Formula, Symmetry, expt., Method, Computed VBM–CBM gap [eV]
Li3Sb, Fm-3m, band gap 1.25 eV (β), HSE06, 1.20
Li2MgGeO4, P2/m, "Li2MgGeO4 (orthorhombic Pmn2_1, Pmn21): band gap 5.47 eV (powder, 300 K, diffuse reflectance spectroscopy)", HSE06, 5.51